BLYP gives L11 PtCu (remark: doubtful: it includes the strain energy of another functional's geometry) a formation energy of -0.14 eV/atom.
LAK predicts that In₂HfSiO₇ in Cm (remark: doubtful: it includes the strain energy of another functional's geometry) has a formation energy of -2.77 eV/atom.
AM05 predicts that ZrVSi in P4/nmm (remark: doubtful: it includes the strain energy of another functional's geometry) has a formation energy of -0.82 eV/atom.
PBE gives Mg₆Sb₂PAs in C2/m (remark: doubtful: it includes the strain energy of another functional's geometry) a formation energy of -0.32 eV/atom.
MS2 predicts that HfSnS₄ in Imma (remark: doubtful: it includes the strain energy of another functional's geometry) has a formation energy of -1.01 eV/atom.
PET-OMat-S+D3(BJ) (machine-learned potential) predicts that Zn₂PBr in R3m has a formation energy of -0.42 eV/atom.
LDA gives AgLiS in Cmcm a formation energy of -0.66 eV/atom.
PBEsol predicts that lithium metathiogermanate (Li₂GeS₃) in Cc (remark: doubtful: it includes the strain energy of another functional's geometry) has a formation energy of -0.92 eV/atom.
r²SCAN predicts that Pt3Zn3Sn2 in Pmm2 has a formation energy of -0.28 eV/atom.
Experiment gives GeSb2Te4 (layered tetradymite-like, R-3m) a formation enthalpy of -79.14 kJ/mol (298 K, silver-saturated, extrapolated from 455-505 K, EMF of galvanic cells). LDA gives GST124 (GeSb₂Te₄) in R3m (remark: doubtful: it includes the strain energy of another functional's geometry) a formation energy of -0.05 eV/atom.
PBE predicts that a freestanding sheet of ordered FeSe₀.₅S₀.₅ (remark: doubtful) has a formation energy of -0.40 eV/atom.
r²SCAN+D3(BJ) predicts that In₄Al₃GaP₄As₄ in P1 (remark: doubtful: it includes the strain energy of another functional's geometry) has a formation energy of -0.47 eV/atom.
PBEsol gives In₃AlGa₂P₃As₃ in Cm a formation energy of -0.25 eV/atom.
PBEsol gives Ba₄SnPbO₈ in Cmmm (remark: doubtful: it includes the strain energy of another functional's geometry) a formation energy of -2.25 eV/atom.
PBE gives TaNbBr₅Cl₃ in P1 (remark: doubtful: it includes the strain energy of another functional's geometry) a formation energy of -1.16 eV/atom.
PBE predicts that SnGe2SiO8 in C2 has a formation energy of -1.83 eV/atom.
PBEsol gives AgBiOTe in P4/nmm a formation energy of -0.62 eV/atom.
r²SCAN+D3(BJ) predicts that Cs₂NaGaCl₆ in R3̄m (remark: doubtful: it includes the strain energy of another functional's geometry) has a formation energy of -1.97 eV/atom.
PET-OMAD-S (machine-learned potential) predicts that InAlSTe in C2 has a formation energy of -0.35 eV/atom.
MACE-MPA-0 (machine-learned potential) predicts that Ta₂Si₃C₅ in I4̄m2 has a formation energy of 0.03 eV/atom.
r²SCAN predicts that Li3Ag2F5 in Immm (remark: doubtful: it includes the strain energy of another functional's geometry) has a formation energy of -2.32 eV/atom.
SevenNet-l3i5 (machine-learned potential) predicts that Sn₃ZnO₄ in I4mm (remark: doubtful: it includes the strain energy of another functional's geometry) has a formation energy of -1.21 eV/atom.
Experimentally, PtSi (Pnma) has a formation enthalpy of -120 kJ/mol (298.15 K). PBE gives orthorhombic platinum silicide a formation energy of -0.64 eV/atom.
LDA predicts that Bi₂Sb₂SeTe₅ in C2/m (remark: doubtful: it includes the strain energy of another functional's geometry) has a formation energy of -0.17 eV/atom.
PET-OMat-S (machine-learned potential) predicts that In₂Ga₃AsSb₄ in Cm has a formation energy of -0.15 eV/atom.
r²SCAN gives In₂GaSe₃ in P1 (remark: doubtful: it includes the strain energy of another functional's geometry) a formation energy of -0.67 eV/atom.
r²SCAN gives Ru₂CoNiAl₄ in Cmmm a formation energy of -0.70 eV/atom.
PBEsol predicts that GdCoNi4 in Cmmm has a formation energy of -0.25 eV/atom.
Experimentally, MgSiO3 (enstatite (orthorhombic), Pbca) has a formation enthalpy of -1545.6 kJ/mol (298.15 K). SevenNet-l3i5+D3(BJ) (machine-learned potential) predicts that LiNbO3-type magnesium metasilicate has a formation energy of -2.72 eV/atom.
PET-MAD-S 1.6 (machine-learned potential) predicts that InAl₃N₂P₂ in Pm has a formation energy of -0.68 eV/atom.
PBE gives HfZr₃Nb₄N₈ in P6̄m2 (remark: doubtful: it includes the strain energy of another functional's geometry) a formation energy of -1.43 eV/atom.
Measurements on ZnTiO3 (R-3) find a formation enthalpy of -309.1 kcal/mol, or -2.681 eV/atom (298 K). MACE-MPA-0 (machine-learned potential) gives zinc metatitanate (ZnTiO₃) in Pna2₁ a formation energy of -2.47 eV/atom.